Calculated properties

| crystal | space group | system | theory | remark | result | experiment |
|---|---|---|---|---|---|---|
| MgScNi | P4/mmm, tetragonal | - | TASK | - | density of states within about 0.2 eV of the Fermi level 0.579 states/eV per atom | - |
| Sc4PdGa3 | Pmm2 | - | r2SCAN-L | - | density of states within about 0.4 eV of the Fermi level 0.757 states/eV per atom | - |
| SnPtO4 | C2/m, monoclinic | 2D sheet, layer count 3 | OFR2 | - | ionization energy 7.15 eV | - |
| SnGeHf2Br12 | C2/m | - | r2SCAN+rVV10 | - | formation energy -1.45 eV per atom | - |
| Pd5Si | Cmcm, orthorhombic | substitutional antimony on the silicon site, 1 of 6 replaced | HSE | - | substitution energy 1.07 eV | - |
| VS2N3Cl2 | P-1 | P substituting for N (next to 1 S and 1 V), 16.7% P | TM | doubtful: differences from other cells or methods may come from unequal k-meshes, smearings or other settings | largest spin moment on one atom 0.960 μB | - |
| SrAs2O6 | P63/mcm | (10-11) surface, 7.9 Å film | HSE | - | calculated band gap 5.01 eV | - |
| VNbO4 | Pbcn, orthorhombic | (010)-oriented surface, thickness t = 5.7 Å | PBEsol+DMFT | - | largest lasting moment of a d shell in the paramagnet 1.897 μB; largest instantaneous moment of a d shell 2.122 μB | - |
| lanthanum zinc titanate | P21/c, monoclinic | (010)-oriented surface, thickness t = 5.6 Å | r²SCAN | - | calculated band gap 3.68 eV | bulk La2ZnTiO6 (P21/c): band gap 3.9 eV (powder, diffuse reflectance) |
| MgSnP | - | (10-11) slab, thickness: approx. 8 Å, indexing: ordered cell | HSEsol | - | calculated band gap 0.00 eV | - |
| Ni3Zn4 | P63/m | neutral Ni vacancy, 28-atom cell, Ni-rich | SevenNet-l3i5 (machine-learned potential) | - | formation energy 0.70 eV | - |
| Ca2Ir2InSn3 | Cm, monoclinic | neutral tin self-interstitial, vs. pure elements, 32 atoms/cell | HSE | doubtful: it includes the strain energy of another functional's geometry | formation energy 2.65 eV | - |